Within r²SCAN, x-Ca2SiO4 is found to have an atomic volume of 14.2 Å3/atom. Measurements on it find a volume of 14.02 Å³/atom (298 K, diffraction).
Tb2Mg (I4/mmm) was studied in r²SCAN, where its net non-4f magnetic moment equals 0.81 μB per formula unit, its magnetization μ₀M without 4f moments equals 0.11 T and its percentage spin polarisation at EF without 4f moments equals -15.